First-principles data

Pb3CdSnS5 [I4mm] | HSEsol | computed VBM–CBM gap 0.5 eV
ordered Al0.75In0.25As [P-43m], +1% [110] uniaxial strain, lateral dimensions fixed | GW (G₀W₀@PBE) | computed VBM–CBM gap 1.8 eV
ordered ZnSe0.5Te0.5 [R3m], +1% axial strain in the [0001] direction | DFT-PBE | computed VBM–CBM gap 0.5 eV [experiment: unstrained ZnSe0.5Te0.5 (alloy, F-43m): band gap 2.12 eV]
B2AlN3 [I-4m2] | DFT-r2SCAN | computed VBM–CBM gap 3.8 eV
YScIn2N4 [Cm] | GW (G₀W₀@PBE) | computed VBM–CBM gap 1.7 eV
A-type Y2O3 [P-3m1], -2% biaxial strain in the (10-10) plane | HSE06@PBE | computed VBM–CBM gap 5.9 eV [experiment: unstrained Y2O3 (Ia-3): band gap 5.6 eV (approximate)]
PtPdGe2 [Pmc21], constrained to the PtNiGe2 lattice | revTPSS | computed VBM–CBM gap 0.0 eV
BaPbRu2O6 [Imm2] | DFT-PBE | computed VBM–CBM gap 0.0 eV
BaSeO3 [P21/m], constrained to the SrSeO3 lattice | DFT-PBE | computed VBM–CBM gap 3.6 eV
MnWSb2 [P-3m1] | DFT-PBEsol | computed VBM–CBM gap 0.0 eV
ordered Mg3P0.5As1.5 [R-3m] | DFT-HSE06 | computed VBM–CBM gap 1.3 eV
matlockite PbFCl | GW (G₀W₀@LDA) | computed VBM–CBM gap 5.3 eV [experiment: band gap 5.2 eV (single crystal, reflection spectroscopy)]
MoZrTiN3 [P3m1] | PW91 | computed VBM–CBM gap 0.0 eV
ScInO3 [R32], under biaxial strain of +1% in the (0001) plane | DFT-HSE06 | computed VBM–CBM gap 4.4 eV
RbAgF3 [I4/mcm] | DFT-r2SCAN | computed VBM–CBM gap 0.0 eV
Ti2NCl [P-6m2] | WC | computed VBM–CBM gap 0.0 eV
D023 HfAl3, under biaxial strain of +1.5% in the (100) plane | DFT-PBE | computed VBM–CBM gap 0.0 eV [experiment: unstrained HfAl3 (I4/mmm): band gap 0 eV (metallic, no gap)]
ScMn2Sb2 [P-3m1], under biaxial strain of -1.2% in the (0001) plane | AM05 | computed VBM–CBM gap 0.0 eV
ordered NbMo0.5W0.5S4, nanosheet | DFT (LDA) | computed VBM–CBM gap 0.0 eV
ordered AlP0.8As0.2 [Imm2], -3% axial strain in the [100] direction | HSE06@PBE | computed VBM–CBM gap 1.8 eV
cubic perovskite CsCaF3 [Pm-3m], under biaxial strain of +2% in the (001) plane | PBE0@PBE | computed VBM–CBM gap 10.0 eV
SnGeO4 [Cmmm], +0.75% uniaxial strain along [010] | HSE06@PBE | computed VBM–CBM gap 2.3 eV
Hf2N2O [Cmc21] | DFT-HSE06 | computed VBM–CBM gap 4.5 eV
Mg2ZnO3 [P-3m1], -1% axial strain in the [0001] direction | HSE06@PBE | computed VBM–CBM gap 5.0 eV
ordered Ge0.25Si0.75O2 [C2/m], under biaxial strain of -1.5% in the (100) plane | PBE0@PBE | computed VBM–CBM gap 6.6 eV
AuCdSi8 [Cmmm] | DFT-PBE | computed VBM–CBM gap 0.0 eV
TiMoTe4 [P-6m2], under +4.5% shear between [11-20] and [0001] | rev-vdW-DF2 | computed VBM–CBM gap 0.0 eV
InTaCl8 [P2], +0.75% biaxial strain in the (010) plane | PBE+D3(BJ) | computed VBM–CBM gap 2.6 eV
Hf3S5Se, nanosheet | DFT-HSE06 | computed VBM–CBM gap 1.8 eV
GeSc2Se2Te2, nanosheet | DFT-PBE | computed VBM–CBM gap 0.4 eV
ordered Hf0.5Ti0.5O2 [P21/m] | DFT-PBEsol | computed VBM–CBM gap 2.9 eV [experiment: Hf0.5Ti0.5O2 (orthorhombic, Pbcn): optical gap 3.42 eV (film, annealed, indirect allowed transition, XPS Hf:Ti 0.38:0.62, optical absorption)]
GeSiN2O [Cm] | PBE+D2 | computed VBM–CBM gap 3.4 eV